Within r2SCAN meta-GGA, Hf2Ni21B6 in Fm-3m is found to have a cell volume per atom of 9.9 Å³/atom.
Within r²SCAN+rVV10, Cu2SiS3 in Cmc21 is found to have a flatness of the equilibrium crystal habit of 1.27, a surface area fraction of the dominant form on the equilibrium crystal shape of 32 %, a Wulff-averaged surface energy of 0.564 J m⁻² and a ΔEf (5 nm particle) of -0.471 eV/atom.
Within r2SCAN meta-GGA, the (012) surface of NbRhSi in Pnma is found to have a surface formation energy of 2.64 J m⁻².
Within r2SCAN meta-GGA, KNaTe in Pnma is found to have an ε_elec from r2SCAN of 4.00.
Within r²SCAN+rVV10, the (10-10) surface of Y3GaN2 in P63/mmc is found to have a workfunction of 2.66 eV.
Within r2SCAN meta-GGA, Ni3In2S2 shandite is found to have an enthalpy of formation of -0.49 eV/atom.
Sr16BeZn7P16 in P1 was studied in HSEsol, where its calculated band gap Eg equals 1.40 eV.
The (101) surface of TbPdGe in Pnma was studied in r2SCAN meta-GGA, where its workfunction equals 3.15 eV.
Within HSE06 hybrid DFT, Ni16ZrTi7O32 in P-43m is found to have a cell volume per atom of 10.4 Å³/atom.
CaLaFeMoO6 in Pc was studied in r²SCAN+U, where its K0 equals 179 GPa.
Hf3ZrC4 in Pm-3m was studied in r2SCAN meta-GGA, where its net spin moment equals 0.00 μ_B/atom.
Within r²SCAN+rVV10, ThSiS in I4/mmm is found to have an elongation of the Wulff shape of 1, a flatness of the equilibrium crystal habit of 1.68, a surface area fraction of the dominant form on the equilibrium crystal shape of 43 %, a Wulff-averaged surface energy of 1.065 J m⁻², a ΔEf (5 nm particle) of -1.327 eV/atom and an ECS sphericity of 0.88.
Within G₀W₀@r²SCAN, Na2SrO2 in P-3m1 (start: r²SCAN) is found to have a minimum direct G0W0 band gap (r2SCAN starting point) of 5.24 eV and an Eg,dir − Eg (G0W0 on r2SCAN) of 0.00 eV.
Within r2SCAN meta-GGA, Ti13Co8Al9 in R3m is found to have a cell volume per atom of 14.1 Å³/atom.
Within r2SCAN meta-GGA, a neutral Sr vacancy in Sr3Ag4Si4 in Immm is found to have a change in net magnetic moment per vacancy of 0.00 μ_B.
The (110) surface of CrGa4 in Im-3m (NM calculation) was studied in r2SCAN meta-GGA, where its surface formation energy equals 1.59 J m⁻².
Within r2SCAN meta-GGA, the (001) surface of Ho4Ga3Ge in Pmm2 (remark: on the first side of (001), next to Ga and Ho) is found to have a r2SCAN activation energy for dissociation of adsorbed N2 of 0.92 eV, a ΔE‡_diss from N2(g) (r²SCAN) of 0.16 eV, a r²SCAN co-adsorption energy of adjacent N2 fragments of -2.04 eV and a r2SCAN TS energy for N2 dissociation relative to the gas-phase molecule and clean surface of 0.165 eV.
Mg4Ir7As6 in Im-3m was studied in r2SCAN meta-GGA, where its net spin moment equals 0.00 μ_B/atom.
Within r2SCAN meta-GGA, an interstitial B atom in InGaN2 in Pmc21 is found to have a relaxation volume Ω_rel of an interstitial boron atom of 19.2 Å^3 and a change in the cell's net magnetic moment due to a single boron interstitial of 0.00 μ_B.
spinel Y2CdS4 was studied in r²SCAN+rVV10, where its calculated band gap Eg equals 1.54 eV.
Within r²SCAN+rVV10, PdN6O14 in P21/c is found to have an enthalpy of formation of -0.24 eV/atom.
Within r2SCAN meta-GGA, the (100) surface of NaAlSe2 in I4/mcm is found to have a surface formation energy of 0.19 J m⁻².
In the lab, ZrNiSn (F-43m) shows a smallest direct gap of 1.0 eV (half-Heusler, single crystal, optical reflectivity with Kramers-Kronig analysis), a band gap of 0.5 eV (half-Heusler, single crystal, angle-resolved photoemission spectroscopy) and a density of 7.81 g/cm³ (MgAgAs type, X-ray density, X-ray powder diffraction). Within r²SCANh, half-Heusler ZrNiSn in F-43m is found to have a calculated Eg (direct) of 1.52 eV, a calculated fundamental gap including spin–orbit effects of 0.88 eV, a density ρ of 7.87 g/cm3 and an energy above the convex hull of competing phases of -221 meV atom⁻¹.
Within r2SCAN meta-GGA, LuPt2Ge in Pnma is found to have a cell volume per atom of 17.6 Å³/atom.
U2Ru2Sn in P4/mbm was studied in r2SCAN meta-GGA, where its density ρ equals 13.10 g/cm3, its energy above the convex hull of competing phases equals 13 meV atom⁻¹, its cohesion energy equals 5.72 eV/atom and its density of states at the Fermi energy equals 0.97 per eV per atom.
Within RPBE, the (11-20) surface of Er2Pd3In in P-3m1 is found to have a non-dissociative O2 adsorption energy with the RPBE functional of -3.53 eV.
ScAl7N8 in Cm was studied in HSE06 hybrid DFT, where its enthalpy of formation equals -1.50 eV/atom.
Within r2SCAN meta-GGA, BaCo2Ge2 in I4/mmm is found to have a cell volume per atom of 20.2 Å³/atom.
Within r²SCAN+rVV10, InAsSe in Pnma is found to have a vacuum-level shift from one side of a freestanding layer to the other of 0.00 eV.
Within r²SCAN+D4, Bi3AsTe6 in R3m is found to have a density ρ of 7.26 g/cm3 and an energy above the convex hull of competing phases of 22 meV atom⁻¹.
A neutral O vacancy in Sr2NiTeO6 in P-1 was studied in r2SCAN meta-GGA, where its change in net magnetic moment per vacancy equals 0.00 μ_B.
The (210) surface of Sc3GaN in Pm-3m was studied in r2SCAN meta-GGA, where its surface formation energy equals 1.91 J m⁻².